{"formula": "In3Ga4P6As", "sg": "R3m", "case": "on the lattice of In3Al4P6As", "xc": "r2SCAN", "calculated band gap [eV]": 1.08}
{"formula": "CdHg2S5SeZn3", "sg": "Cm, #8", "xc": "HSE06", "calculated band gap [eV]": 1.40}
{"formula": "barium strontium tantalum oxide Ba3SrTa2O9", "sg": "P-3m1, #164", "case": "ε_biax = -1.2% in the (10-10) plane", "xc": "rev-vdW-DF2", "calculated band gap [eV]": 3.52}
{"formula": "CaInGe", "sg": "C2/m", "xc": "HSE06", "calculated band gap [eV]": 0.00}
{"formula": "lanthanum copper gold germanide La4CuAu2Ge", "sg": "Pmm2, #25", "xc": "HSE06", "calculated band gap [eV]": 0.00}
{"formula": "HfPtNi2", "sg": "P4/mmm", "case": "on the lattice of HfPtPd2", "xc": "HSE12s", "calculated band gap [eV]": 0.00}
{"formula": "titanium palladium oxide TiPd2O6", "sg": "P-31m, #162", "xc": "AK13", "calculated band gap [eV]": 1.03}
{"formula": "Hg2STe3Zn2", "sg": "Pm, #6", "xc": "M06-SX", "calculated band gap [eV]": 0.35}
{"formula": "Mg3BN3", "sg": "P4/mmm", "case": "+1% uniaxial strain along [001]", "xc": "mBJ", "calculated band gap [eV]": 1.30}
{"formula": "Ga2SSe2", "sg": "Imm2, #44", "case": "ε_biax = +2% in the (001) plane", "xc": "TASK", "calculated band gap [eV]": 2.56}
{"formula": "strontium zincate", "sg": "R-3m, #166", "xc": "DD-r2SCANH", "calculated band gap [eV]": 5.09, "measured": "SrZnO2 (Pnma): band gap 3.95 eV (nanostructure, optical absorption edge)"}
{"formula": "copper zinc germanide CuZnGe", "sg": "F-43m, #216", "case": "cell parameters taken from AuZnGe", "xc": "PBEsol", "calculated band gap [eV]": 0.00}
{"formula": "AlC2Ta3 MAX phase", "xc": "r2SCAN+SOC", "calculated band gap [eV]": 0.00}
{"formula": "Pb4SnSTe4", "sg": "R-3m", "case": "+2% biaxial strain in the (10-10) plane", "xc": "HSE06", "calculated band gap [eV]": 0.53}
{"formula": "calcium manganese antimonide CaMn2Sb2", "sg": "P21/m, #11", "xc": "HSE06", "calculated band gap [eV]": 0.00}
{"formula": "scandium dioxide", "sg": "P-1, #2", "case": "[001] axis strained by +3%, remaining dimensions unchanged", "xc": "HSE03", "calculated band gap [eV]": 0.00}